Simulation summary

SevenNet-l3i5 (machine-learned potential) run on MgHgSe2 [R3m], on the lattice of MgHgS2 finished: lowest optical phonon frequency at Γ (imaginary shown as negative) = 19.28 cm-1
MACE-MPA-0 (machine-learned potential) run on FeCoNi [Imm2], +1% biaxial strain in the (001) plane finished: strain energy per atom = 2.236 meV per atom, direction-averaged in-plane stress σip (positive for tension) = 3.127 GPa
HSEsol run on vanadium(IV) selenide, 2D sheet finished: largest on-site spin moment = 1.429 μ_B
SevenNet-l3i5 (machine-learned potential) run on ordered CrW0.5Mo0.5N2 [P3m1] finished: compression modulus = 327 GPa
r²SCAN run on LuYSi2O7 [C2] finished: density = 5.089 g cm⁻³, average nearest-neighbor distance = 1.737 Å, lattice parameter a = 6.829 Å, b = 8.915 Å, unit-cell parameter c = 4.733 Å, lattice parameter β (conventional cell) = 101.9 degrees
PET-OMat-S (machine-learned potential) run on NaCl-type strontium monoselenide (remark: without LO-TO splitting) finished: maximum zone-center phonon frequency (no LO-TO splitting) = 126 cm-1; vs measured: zone-centre TO phonon = 141 cm⁻¹
PBE run on zinc telluride, ε_[110] = -1.5%, uniaxial (remark: without LO-TO splitting) finished: maximum zone-center phonon frequency (no LO-TO splitting) = 171 cm-1; vs measured: unstrained ZnTe (zinc blende, F-43m): highest zone-centre phonon = 177 cm⁻¹ (single crystal, 300 K, off-resonance Raman)
PBEsol run on AlCuAgPt [Pmmm], +1% [010] uniaxial strain, lateral dimensions fixed finished: average DOS within approximately ±0.2 eV of the Fermi level = 0.374 states/eV per atom, Fermi velocity averaged over the Fermi surface = 7.035 10⁵ m/s, strain energy per atom = 0.892 meV per atom, uniaxial tensile stress (negative in compression) = 2.252 GPa